Sc3InN4 (space group #221) (+2% biaxial strain in the (001) plane, other dimensions held) was studied in GGA-PBEsol (remark: without LO-TO splitting), where its highest Γ-point phonon frequency equals 524 1/cm. Sc4Sb2PSe (space group #123) was studied in HSE06 (remark: without LO-TO splitting), where its highest Γ-point phonon frequency equals 279 1/cm. Within SevenNet-l3i5+D3(BJ) (machine-learned potential), SnAu2F8 (space group #2) (remark: without LO-TO splitting) is found to have a highest Γ-point phonon frequency of 593 1/cm. Within PET-MAD-S 1.6 (machine-learned potential), Ga2AlB2P5 (space group #160) (remark: without LO-TO splitting) is found to have a highest Γ-point phonon frequency of 755 1/cm. Within PET-OMat-S (machine-learned potential), Ta7Ir (space group #229) (remark: without LO-TO splitting) is found to have a highest Γ-point phonon frequency of 182 1/cm. Within GGA-PBEsol, Sn3STe2 (space group #8) (remark: without LO-TO splitting) is found to have a highest Γ-point phonon frequency of 181 1/cm. Within PET-OMat-S (machine-learned potential), WRuCo4 (space group #216) (remark: without LO-TO splitting) is found to have a highest Γ-point phonon frequency of 403 1/cm. Experimentally, Si (Fd-3m) has a highest zone-centre phonon of 521 cm⁻¹ (at room temperature, by Raman spectroscopy). Within LDA, Si (silicon) (space group #12) (remark: without LO-TO splitting) is found to have a highest Γ-point phonon frequency of 543 1/cm.